crystal & space group & theory & longitudinal speed of sound [km/s] & transverse speed of sound [km/s] & Debye temperature [K] & measured \\
\hline
Fe3Si & Fm-3m & r²SCAN+rVV10 & 5.88 & 2.76 & 374 & Debye temperature 477 K \\
alunite (KAl$_{3}$(SO$_{4}$)$_{2}$(OH)$_{6}$) & - & revPBE+D3 & 6.85 & 4.32 & 657 & - \\
NaAlGe & #129 & BEEF-vdW & 4.68 & 2.67 & 316 & - \\
GdRh$_{2}$Si$_{2}$ & #139 & rVV10 & 5.63 & 3.23 & 414 & - \\
NaV$_{2}$O$_{4}$ & #15 & optB86b-vdW & 6.26 & 3.33 & 466 & - \\
alpha-W & - & vdW-DF3-opt2 & 5.21 & 2.83 & 374 & longitudinal speed of sound 5.41 km/s (bulk (plate) velocity, drawn), transverse speed of sound 2.9092 km/s, Debye temperature 400 K (bcc) \\
YAB (YAl$_{3}$(BO$_{3}$)$_{4}$) & - & DFT (PBEsol) & 9.09 & 4.74 & 748 & Debye temperature 820 K (calorimetric, approximate value, from 1.5-25 K data, specific heat) \\
galena (PbS) & Fm-3m & revTPSS & 3.59 & 2.00 & 213 & longitudinal speed of sound 3450 m/s (300 K, ultrasonic pulse-echo), transverse speed of sound 1910 m/s, or 1.91 km/s (NaCl type), Debye temperature 228 K \\
YNi$_{2}$B$_{2}$C & #139 & rev-vdW-DF2 & 6.86 & 3.50 & 525 & Debye temperature 490 K (calorimetric, specific heat) \\
L21 Ni$_{2}$HfSn & - & rVV10 & 4.44 & 2.09 & 274 & Debye temperature 280 K (Heusler) \\
fcc Cs & - & DFT-LDA & 1.28 & 0.623 & 43.0 & Cs (Im-3m): transverse speed of sound 590 m/s, or 0.59 km/s (at 12 MHz); Cs (bcc, Im-3m): longitudinal speed of sound 1090 m/s, or 1.09 km/s (293 K), Debye temperature 40 K \\
rock-salt NaI & - & PBE+D3 & 2.92 & 1.65 & 169 & longitudinal speed of sound 2.731 km/s (NaCl structure, polycrystal, derived from elastic constants and density, VRH average), transverse speed of sound 1.518 km/s (NaCl structure, polycrystal, derived from elastic constants and density, VRH average), Debye temperature 167 K (NaCl structure, 298 K, from elastic constants, from room-temperature elastic constants) \\
chalcopyrite CuGaSe2 & I-42d & optB88-vdW & 4.27 & 2.26 & 263 & Debye temperature 262 K (chalcopyrite, calorimetric, 0 K value, low-temperature specific heat) \\
Na$_{2}$Ti$_{2}$As$_{2}$O & #139 & DFT-LDA & 5.41 & 2.97 & 378 & - \\
pyrochlore Nd$_{2}$Zr$_{2}$O$_{7}$ & - & revPBE & 6.59 & 3.71 & 505 & Debye temperature 514 K (pyrochlore, powder, calorimetric, heat capacity) \\
Tl-2212 (Tl$_{2}$Ba$_{2}$CaCu$_{2}$O$_{8}$) & - & vdW-DF-cx & 4.64 & 2.57 & 348 & Debye temperature 254 K \\
MnGa$_{4}$ & #229 & vdW-DF-cx & 5.37 & 3.25 & 416 & Debye temperature 389 K (cubic PtHg4 type, calorimetric, relaxation calorimetry) \\
Yb$_{2}$Ni$_{12}$P$_{7}$ & #174 & revPBE & 5.44 & 2.76 & 395 & - \\
LiCa$_{3}$OsO$_{6}$ & #167 & rev-vdW-DF2 & 6.01 & 3.38 & 488 & - \\
H-phase Ti$_{2}$AlN & - & rev-vdW-DF2 & 8.59 & 5.26 & 734 & longitudinal speed of sound 8553 m/s (211 MAX phase), transverse speed of sound 5100 m/s (211 MAX phase), Debye temperature 692 K (211 MAX phase, calorimetric) \\
BaMn$_{2}$As$_{2}$ & #139 & revPBE & 3.76 & 2.19 & 251 & Debye temperature 246 K (tetragonal ThCr2Si2-type, calorimetric, low-temperature heat capacity) \\
rock-salt AgCl & Fm-3m & PBE+D3 & 3.27 & 1.17 & 140 & longitudinal speed of sound 3.132 km/s (rock salt, 293 K, Hill average of single-crystal constants, ultrasonic pulse), transverse speed of sound 1.194 km/s (rock salt, 293 K, Hill average of single-crystal constants, ultrasonic pulse), Debye temperature 180 K (calorimetric, Debye fit near T = 0.3 theta) \\
AlB2-type CrB$_{2}$ & - & r²SCAN+D3 & 9.83 & 6.25 & 1025 & Debye temperature 726 K \\
CsH$_{2}$PO$_{4}$ & #11 & revTPSS & 3.14 & 1.66 & 207 & - \\